Simulation summary

Formula	Space group	System	Functional	Remark	Result	experiment
cubic magnesium fluoride	Fd-3m, No. 227	-	r²SCAN	-	density 1.30 g cm⁻³; cohesive energy Ec 4.75 eV atom⁻¹	MgF2 (P42/mnm): density 3.148 g/cm³ (theoretical density), cohesive energy 363.7 kcal/mol (298 K)
orthorhombic K5TlS3	Imm2, No. 44	-	HSE	-	calculated minimum direct band gap 2.90 eV	-
tetragonal aluminium niobate	P-42_1m, No. 113	-	GW (G₀W₀@r²SCAN)	-	calculated band gap 4.13 eV	-
trigonal cobalt pyroarsenate	P-31m, No. 162	-	r²SCAN+U	-	E_f -1.40 eV atom⁻¹	-
Gd6FeTe2	P-62m	-	r²SCAN	-	volume 27.9 Å³/atom	-
Mn2RuPd	Fm-3m	-	r²SCAN	-	G 48 GPa; Young's modulus of elasticity 132 GPa	-
orthorhombic Rb2Pt3Se4	Fmmm, No. 69	-	HSE	-	magnetic moment per atom 0.00 Bohr magnetons per atom	-
SrNb2O6	P63/m	-	r²SCAN	-	volume 14.5 Å³/atom	SrNb2O6 (P21/c): volume 13.18 Å³/atom (diffraction)
orthorhombic TaVO4	P2_12_12, No. 18	-	r²SCAN+rVV10	-	magnetic moment per atom 0.00 Bohr magnetons per atom	-
lithium niobate-type magnesium metatitanate	-	-	r²SCAN+rVV10	-	E_f -3.27 eV atom⁻¹	MgTiO3 (R-3): formation enthalpy -1576.2 kJ/mol
tetragonal Lu4ZrTl3	I4/mcm, No. 140	-	r²SCAN	-	volume 25.3 Å³/atom	-
monoclinic MoRe5B2	Cm, No. 8	nonmagnetic calculation	r²SCAN	-	E_f -0.23 eV atom⁻¹	-
tetragonal Mn4RuPt3	I4/mmm, No. 139	-	GGA-PBE	-	density 13.31 g cm⁻³; energy relative to competing phases 30 meV per atom; cohesive energy Ec 5.20 eV atom⁻¹; total density of states (TDOS) at EF 0.54 per eV per atom	-
rhombohedral MnW2O7	R-3, No. 148	-	r²SCAN+U	-	magnetic moment per atom 0.00 Bohr magnetons per atom	-
cubic potassium antimonide	-	-	r²SCAN	-	density 2.63 g cm⁻³; energy relative to competing phases 15 meV per atom; cohesive energy Ec 1.82 eV atom⁻¹	density 2.59 g/cm³ (cubic, X-ray density)
trigonal lanthanum digermanide	P-3m1, No. 164	-	GGA-PBE	-	magnetic moment per atom 0.00 Bohr magnetons per atom	-
tetragonal TaNi4P2	P4_2/mnm, No. 136	-	GGA-PBE	-	magnetic moment per atom 0.00 Bohr magnetons per atom	-
hexagonal SrRh3Pb2	P6/mmm, No. 191	-	r²SCAN	-	density 10.42 g cm⁻³; cohesive energy Ec 4.26 eV atom⁻¹; total density of states (TDOS) at EF 0.42 per eV per atom	-
hexagonal Y4Fe4Co12B3C	P-6m2, No. 187	-	r²SCAN	the magnetic order is undecided	largest local moment 2.96 μ_B; saturation magnetic polarisation Js 0.00 T; unsigned degree of spin polarisation at EF 0.0 %; min(E_non-FM) − EFM -4 meV per magnetic atom	-
orthorhombic CuAlF5	Pmmm, No. 47	-	r²SCAN	-	largest local moment 0.75 μ_B; saturation magnetic polarisation Js 0.00 T; min(E_non-FM) − EFM -82 meV per magnetic atom	-
tetragonal Ra2PbO4	I4/mmm, No. 139	-	an estimate of the branch point (r²SCAN)	-	charge neutrality level (CNL) measured from the top of the valence band 2.28 eV	-
rutile hafnium dioxide	P4_2/mnm, No. 136	-	r²SCAN	-	density 9.27 g cm⁻³; cohesive energy Ec 7.78 eV atom⁻¹	HfO2 (phase not stated): density 10 g/cm³, cohesive energy 7.815 eV per atom (heats of formation)
PaTiSe4	P2/m	-	r²SCAN+rVV10	-	largest local moment 0.66 μ_B; saturation magnetic polarisation Js 0.07 T; min(E_non-FM) − EFM 3 meV per magnetic atom	-
monoclinic In2Ta3Cl9	C2/m, No. 12	-	r²SCAN+rVV10	-	magnetic moment per atom 0.00 Bohr magnetons per atom	-